Computed values

r2SCAN gives rhombohedral Fe2BiLaO6 (R3) ((0001) plane strained biaxially by +1.6%, remaining dimensions unchanged) a mean NN distance of 2.063 Å, a shortest center-to-vertex distance in the Bi coordination polyhedron of 2.314 Å and a longest Bi–X distance (X = first-shell neighbor) of 2.474 Å.

PBE gives tetragonal VCaS3 (P4mm) a formation energy from the elements of -1.10 eV/atom.

PBE gives TiN (titanium(III) nitride) a lattice constant a of 4.249 Å, a calculated density of 5.357 g cm⁻³, a mean NN distance of 2.125 Å, a shortest center-to-vertex distance in the N coordination polyhedron of 2.125 Å and a longest N–X distance (X = first-shell neighbor) of 2.125 Å. In experiments on it, a = 4.25 Å (B1) and the density is 5.43 g/cm³ (face-centred cubic).

PBEsol predicts that Sn2GeSi3N8 (Pm) (-2% biaxial strain in the (001) plane) has a longest Sn–X distance (X = first-shell neighbor) of 2.079 Å and an out-of-plane strain ε⊥ for the (001) orientation of 1.464 %.

HSE06 predicts that orthorhombic Pb2FeTaO6 (lead ferrotantalate) (Pmm2) (remark: not the ground state) has a max. atomic spin moment ms of 4.024 μ_B. In the lab, Pb2FeTaO6 (alloy, R3m) shows an ordered moment of 3.08 μB (for Fe, 10 K, neutron powder diffraction).

PBE gives orthorhombic GeSi3O8 (Cmmm) a V/N of 8.4 A^3/atom.

PBEsol predicts that InGa2AlO6 (R3) (-3% uniaxial strain along [0001]) has a lattice constant a of 5.101 Å, a lattice parameter c of 13.16 Å, a calculated density of 6.334 g cm⁻³, a mean NN distance of 1.927 Å, a shortest center-to-vertex distance in the Ga coordination polyhedron of 1.939 Å and a longest Ga–X distance (X = first-shell neighbor) of 2.075 Å.

PET-MAD-S 1.6 (machine-learned potential) gives monoclinic PdPt3GeSi3 (Pm) a lowest optical phonon frequency at Γ (imaginary shown as negative) of 37.77 cm^-1.

PBE gives monoclinic AlGa3In4N8 (Pm) (biaxially strained by -2% in the (001) plane) a lattice constant a of 7.847 Å, a b-axis length of 3.302 Å, a lattice parameter c of 8.232 Å, a calculated density of 6.298 g cm⁻³, a mean NN distance of 2.006 Å and a shortest center-to-vertex distance in the Al coordination polyhedron of 1.897 Å.

PBE predicts that monoclinic InAl2Ni (P2/m) (biaxially strained by -2.4% in the (001) plane) (remark: doubtful) has a mean density of states in a window of roughly ±0.2 eV centred on EF of 0.294 states/eV per atom and a strain-induced change in total energy of 7.376 meV/atom.

LDA gives hexagonal MgTe (magnesium telluride) (P6_3/mmc) (external pressure of 6 GPa) a V/N of 27.2 A^3/atom. As measured, MgTe (P63mc) at ambient pressure has a volume of 33.00 Å³/atom (diffraction).

PBEsol predicts that orthorhombic B2Al3P2As3 (Imm2) (remark: without LO-TO splitting) has a highest-frequency Γ mode without LO–TO splitting of 629 cm^-1.

PW91 gives SnGeSiSe6 (P2) (+1.6% biaxial strain in the (100) plane) a calculated electronic band gap of 0.27 eV.

PBE predicts that orthorhombic BiNbO4 (bismuth orthoniobate) (Cmmm) has a reciprocal of the direction-averaged inverse hole effective mass of 0.360 m₀.

PBEsol gives cubic Cs2HfI6 (cesium hexaiodohafnate) (Fm-3m) (biaxially strained by +3% in the (110) plane) a V/N of 44.5 A^3/atom. In the lab, unstrained Cs2HfI6 (Fm-3m) shows a volume of 43.46 Å³/atom (diffraction).

r2SCAN predicts that CuPt-ordered InAlP2 (R3m) (remark: doubtful: it includes the strain energy of another functional's geometry) has a formation energy from the elements of -0.53 eV/atom.